crystal  space group  case  theory  volume per atom [Å³ per atom]  expt.
CaCdO2  P4/mmm  (001)-plane biaxial strain: +3.6%  PET-OMAD-S (machine-learned potential)  13.9  -
ZrS2  P-3m1  -  DFT-LDA  20.8  -
NiCO3  R-3c  -  GGA-PBEsol  8.7  volume = 9.05 Å³/atom (diffraction)
GaAl4Sb5  Cm  -1.2% biaxial strain in the (100) plane  PET-OMat-S (machine-learned potential)  29.7  -
WSeTe  P6_3mc  (0001)-plane biaxial strain: +1.5%  r2SCAN+D3(BJ)  23.4  -
Ta2WMoP4  P3m1  -  SevenNet-l3i5 (machine-learned potential)  15.3  -
K2ZrWO6  P4/mmm  at 6 GPa  PET-OMat-S (machine-learned potential)  13.2  -
PbBi  P4/mmm  -  GGA-PBEsol  30.4  -
Ti4V3N7  C2/m  -1% [100] uniaxial strain  DFT-LDA  8.7  -
ZnS  P3m1  (0001)-plane biaxial strain: +1.2%  PET-OMat-S (machine-learned potential)  20.6  unstrained ZnS (P63mc): volume = 19.81 Å³/atom (diffraction)
KNaI2  R-3m  (0001)-plane biaxial strain: +3%  RPBE  45.7  -
Pb5Sn2S5Se2  R3m  -  GGA-PBE  27.3  -
B4 MgO  -  (11-20)-plane biaxial strain: +1.5%  GGA-PBEsol  12.0  unstrained MgO (Fm-3m): volume = 9.33 Å³/atom (298 K, diffraction)
Mo2SSe3  P-6m2  (0001)-plane biaxial strain: -0.75%  PET-MAD-S 1.6+D3(BJ) (machine-learned potential)  19.7  -
Sc3YIn2Ga3N9  P31m  -3% [1-100] uniaxial strain  PET-MAD-S 1.6 (machine-learned potential)  11.2  -
Ba2SnTiO6  Fm-3m  (001)-plane biaxial strain: -2%  rigid-ion Morse (force field)  13.1  -